DFT results

Within RS-DDH+SOC, Hf3Si4C7 [R3m] is found to have a calculated band gap of 1.37 eV. Ga6BAs7 [R3m, no. 160] (using the Al6BAs7 cell parameters) was studied in revPBE0, where its calculated band gap equals 1.24 eV. HfTiRuN3 [I4mm, no. 107] (using the HfTiNbN3 cell parameters) was studied in HSE06, where its calculated band gap equals 0.00 eV. SnPtS4 [P-3m1, no. 164] was studied in PBE0, where its calculated band gap equals 2.30 eV. Within LDA, W3N2 [R-3m, no. 166] is found to have a calculated band gap of 0.00 eV. Within HSEsol+SOC, ordered Hg0.25Mg0.75O [P-4m2, no. 115] is found to have a calculated band gap of 1.97 eV. Within HSE06, HfNbC2 [R-3m, no. 166] is found to have a calculated band gap of 0.00 eV. Na2TiCrTe4 [P2/m, no. 10] was studied in HSE06 (remark: doubtful), where its calculated band gap equals 0.45 eV. Within HSE06, TaAg2Cu3 [P4mm] (at 4 GPa) is found to have a calculated band gap of 0.00 eV. Within PBEsol+DMFT, RbNaTiO3 [Cmcm, no. 63] is found to have a calculated band gap of 4.96 eV. Within HSE12+SOC, V3Ta2NbC6 [P-3m1, no. 164] is found to have a calculated band gap of 0.00 eV. kesterite CdAg2SnS4 was studied in AM05, where its calculated band gap equals 0.43 eV. Within HSE06, InGa2Al3P6 [P-4m2] (at 0.5 GPa) is found to have a calculated band gap of 2.26 eV. Within HSE12, Mg3ZnO4 [R-3m] is found to have a calculated band gap of 5.71 eV. LaYCN2O2 [P3m1, no. 156] (under 20 GPa) was studied in vdW-DF-cx, where its calculated band gap equals 4.00 eV. Within sX-LDA, In3Al2PSb4 [R3m] is found to have a calculated band gap of 0.00 eV. Within LDA, TiPtZn [P4mm, no. 99] is found to have a calculated band gap of 0.00 eV. Within GAM, ordered HfCl2I1.5Br0.5 [P1, no. 1] is found to have a calculated band gap of 2.47 eV. CsBaBr3 [R-3c, no. 167] was studied in optB88-vdW, where its calculated band gap equals 4.23 eV. ZnTeO4 [P2/c, no. 13] (under 8 GPa) was studied in RS-DDH, where its calculated band gap equals 3.63 eV. Within mBEEF, CoPt2Ni2 [I4mm] is found to have a calculated band gap of 0.00 eV. Within PBEsol, SnPbGe2Si8 [P1] (+2.4% biaxial strain in the (010) plane, other dimensions held) (remark: doubtful: the gap is so narrow that the bands may be crossed or inverted) is found to have a calculated band gap of 0.08 eV. Within r²SCAN, ordered Mg0.5Zn0.5BeS2 [P-42m, no. 111] ((001) plane strained biaxially by +1%) is found to have a calculated band gap of 3.68 eV. GaIn4P2As3 [Imm2] (+3% biaxial strain in the (001) plane) was studied in HSE06, where its calculated band gap equals 0.54 eV. When YCoGa5 (P4/mmm) is measured, the band gap is 0 eV (a metal, no gap). Within r²SCAN, YCoGa5 [P4/mmm, no. 123] is found to have a calculated band gap of 0.00 eV. Ta2HfSnSe8 [C2/m, no. 12] was studied in HISS, where its calculated band gap equals 0.00 eV. Within LDA, MgZn2Be3As3H3 [R3] is found to have a calculated band gap of 0.00 eV. Within sX-LDA, CsRb2InBr3Cl [Pm, no. 6] ((001) plane strained biaxially by -0.8%) is found to have a calculated band gap of 3.63 eV. Within PBEsol, MnCo3Ga4 [P4/mmm, no. 123] is found to have a calculated band gap of 0.00 eV. Cs2SnHgI6 [R-3] was studied in LDA, where its calculated band gap equals 0.00 eV. Within HSE06, Ba2FeO3 [Immm] (remark: doubtful) is found to have a calculated band gap of 1.20 eV. Ga2AlAs3 [P3m1] was studied in r2SCAN+D3(BJ), where its calculated band gap equals 1.31 eV.